Calculated properties

formula; space group; case; method; remark; result; measured
LaCuOSe; P4/nmm; on the lattice of LaCuOTe; GGA-PBE; -; "mean distance to the nearest neighbour 2.514 Å; mean distance from the Se site to its 4 nearest neighbours 2.601 Å"; -
GaSe; -; two-dimensional structure; HSE06@PBE; -; calculated band gap 2.79 eV; -
WNb2Mo3Co7; R3m; -; PW91; -; net moment 0.16 μB per atom; -
Mo6Cr7; R-3m; -; GGA-PBE; -; "density 8.781 g/cm³; mean distance to the nearest neighbour 2.512 Å; lattice constant a 4.828 Å; lattice constant c 26.41 Å; mean distance from the Mo site to its first shell of neighbours 2.857 Å"; -
GaN; -; sheet; GGA-PBE; without LO-TO splitting; top optical phonon 698 cm⁻¹; -
RuCoNi2Al5; Pmm2; at 16 GPa; RPBE; -; calculated band gap 0.00 eV; -
ordered Hg0.6Zn0.2Cd0.2Se0.2Te0.8; Cm; -; GGA-PBE; -; "shortest distance from Se to its first shell of neighbours 2.715 Å; longest distance from Se to its first shell of neighbours 2.739 Å"; -
BaMnO3; R3m; (0001)-plane biaxial strain: +4.5%, cell clamped out of plane; GGA-PBEsol; doubtful; hole mass (harmonic mean over directions) 3.527 m_e; -
ordered CdS0.75Te0.25; P3m1; -; GGA-PBEsol; -; "elastic constant C44 12.73 GPa; Poisson's ratio (Hill average) 0.371; longitudinal speed of sound in a polycrystal 3.793 km/s; transverse speed of sound in a polycrystal 1.715 km/s; elastic Debye temperature 192.0 K"; -
CuCo3; Cmmm; on the lattice of IrCo3; RPBE; -; net moment 1.34 μB per atom; -
CeOSe; F-43m; using the CeOS cell parameters; HSE; -; calculated band gap 2.27 eV; -
YOBr; -; two-dimensional structure; PET-OMat-S (machine-learned potential); -; mean in-plane Young's modulus of the sheet 103.8 N/m; -
WAl2; I4_1/amd; at 4 GPa; SCAN; -; density of states within about 0.4 eV of the Fermi level 0.668 states/eV per atom; -
ordered In0.25Ga0.75Se; P3m1; under biaxial strain of -0.5% in the (0001) plane; PBE+D3(BJ); -; "hole mass (harmonic mean over directions) 0.192 m_e; energy relative to the unstrained cell 0.464 meV/atom; mean in-plane stress, positive in tension -0.511 GPa"; -
ZnGeN2; R-3m; under biaxial strain of +1.5% in the (10-10) plane; GGA-PBEsol; doubtful; hole mass (harmonic mean over directions) 0.613 m_e; -
ordered SnS1.25Se0.75; P3m1; -; MACE-MPA-0+D3(BJ) (machine-learned potential); -; volume 23.5 Å³ per atom; -
β-Mo2N; -; under biaxial strain of -1% in the (110) plane; GGA-PBE; -; "lattice constant a 4.249 Å; lattice constant c 7.936 Å; density 9.547 g/cm³; mean distance to the nearest neighbour 2.081 Å; shortest distance from Mo to its first shell of neighbours 2.081 Å; longest distance from Mo to its first shell of neighbours 2.127 Å"; unstrained Mo2N (β, tetragonal, I41/amd): a = 4.204 Å, density = 9.3 g/cm³
MgZnAsCl; -; two-dimensional structure, in-plane strain: -0.5%, biaxial; PBEsol+D3(BJ); doubtful; ionization potential 5.03 eV; -
ordered MgSe0.8Te0.2; I-4m2; -; GGA-PBEsol; -; "density 3.414 g/cm³; mean distance to the nearest neighbour 2.598 Å; lattice constant a 4.280 Å; lattice constant c 30.01 Å; mean distance from the Mg site to its 4 nearest neighbours 2.615 Å"; -
ordered Mg0.5Zn0.5O; Cm; -1.5% [100] uniaxial strain; PBE0@PBE; -; calculated band gap 4.32 eV; Mg0.5Zn0.5O (alloy, P63mc): band gap = 4.5 eV (film)
LaRh4Co3O12; Im-3; -; PBE+U; -; largest spin moment on one atom 2.100 μB; -
SnGe4SeTe4; Cm; -1% biaxial strain in the (100) plane; DFT-LDA; -; mean electron mass 0.29 electron masses; -
ScSbO3; R-3; -; WC; doubtful: it includes the strain energy of another functional's geometry; energy of formation -2.33 eV per atom; -
Cs2AgYCl6; Fm-3m; -; GLLB-SC; -; mean electron mass 0.50 electron masses; -